[PBEsol] WRuIrCo (Pmmm), +0.75% uniaxial strain along [100] (remark: without LO-TO splitting): ω_max(Γ) = 220 cm⁻¹
[MACE-MPA-0 (machine-learned potential)] CsCl-type AlPd, (110) in-plane biaxial strain of +0.5% (remark: without LO-TO splitting): ω_max(Γ) = 212 cm⁻¹
[PBE] tetragonal tin difluoride (P41212, #92) (remark: without LO-TO splitting): ω_max(Γ) = 414 cm⁻¹
[PET-OMat-S (machine-learned potential)] rhombohedral ordered CdS0.2Se0.8 (R-3m, #166) (remark: without LO-TO splitting): ω_max(Γ) = 208 cm⁻¹
[PBE] wurtzite aluminium nitride (P63mc, #186) (remark: without LO-TO splitting): ω_max(Γ) = 706 cm⁻¹ [experiment: AlN (F-43m): highest zone-centre phonon = 646 cm⁻¹ (film, infrared spectroscopic ellipsometry)]
[PET-OMat-S (machine-learned potential)] MgCdTe2 (P-4m2), -1.6% uniaxial strain along [001] (remark: without LO-TO splitting): ω_max(Γ) = 245 cm⁻¹
[PET-OMat-S (machine-learned potential)] Sr2ZrVO6 (P4/mmm) (remark: without LO-TO splitting): ω_max(Γ) = 803 cm⁻¹
[PBE+D3(BJ)] MgPbO2 (P4mm) (remark: without LO-TO splitting): ω_max(Γ) = 552 cm⁻¹
[PET-OMAD-S+D3(BJ) (machine-learned potential)] CaMg7Ge4 (P-43m), on the lattice of CaMg7Si4 (remark: without LO-TO splitting): ω_max(Γ) = 316 cm⁻¹
[r2SCAN] HfNbCN (P4/mmm) (remark: without LO-TO splitting): ω_max(Γ) = 568 cm⁻¹
[MACE-MPA-0 (machine-learned potential)] PtCu5 (P2/m) (remark: without LO-TO splitting): ω_max(Γ) = 237 cm⁻¹
[PBE] Y2O3 (R-3c) (remark: without LO-TO splitting): ω_max(Γ) = 565 cm⁻¹ [experiment: Y2O3 (Ia-3): highest zone-centre phonon = 592 cm⁻¹ (powder, Raman)]
[LDA] tetragonal CuBiSeO (P4/nmm, #129) (remark: without LO-TO splitting): ω_max(Γ) = 443 cm⁻¹
[MACE-MPA-0+D3(BJ) (machine-learned potential)] monoclinic AlSc3O6 (Cm, #8) (remark: without LO-TO splitting): ω_max(Γ) = 693 cm⁻¹
[PBEsol] rutile TiO2 (P42/mnm), +2.4% biaxial strain in the (100) plane (remark: without LO-TO splitting): ω_max(Γ) = 774 cm⁻¹ [experiment: unstrained TiO2 (rutile, P42/mnm): highest zone-centre phonon = 826 cm⁻¹ (B2g, highest Raman-active mode)]
[SevenNet-l3i5+D3(BJ) (machine-learned potential)] Ga2TeSe, sheet, +2% uniaxial strain in its plane, at right angles to a shortest lattice vector, other dimensions held (remark: without LO-TO splitting): ω_max(Γ) = 261 cm⁻¹
[EAM (force field)] L12 PdAu3 (Pm-3m) (remark: without LO-TO splitting): ω_max(Γ) = 146 cm⁻¹
[SevenNet-l3i5 (machine-learned potential)] hexagonal Al3Ta2C4 (P63/mmc, #194) (remark: without LO-TO splitting): ω_max(Γ) = 858 cm⁻¹
[RPBE] PtNiAl4 (I422) (remark: without LO-TO splitting): ω_max(Γ) = 349 cm⁻¹
[rigid-ion Morse (force field)] tetragonal TiSnCa2O6 (P4/mmm, #123) (remark: without LO-TO splitting): ω_max(Γ) = 836 cm⁻¹
[MACE-MPA-0 (machine-learned potential)] orthorhombic CuYOS (Pmm2, #25) (remark: without LO-TO splitting): ω_max(Γ) = 411 cm⁻¹
[r2SCAN] trigonal InBNSb (P3m1, #156), (0001) in-plane biaxial strain of -1.2% (remark: without LO-TO splitting): ω_max(Γ) = 847 cm⁻¹
[r2SCAN] cubic potassium metatantalate, (111) biaxial strain, ε∥ = +2.4%, ε⊥ = 0 (remark: without LO-TO splitting): ω_max(Γ) = 486 cm⁻¹ [experiment: unstrained KTaO3 (Pm-3m): highest zone-centre phonon = 543 cm⁻¹ (powder, 300 K, infrared reflectivity)]
[PET-OMat-S+D3(BJ) (machine-learned potential)] magnesium diiodide, sheet (remark: without LO-TO splitting): ω_max(Γ) = 288 cm⁻¹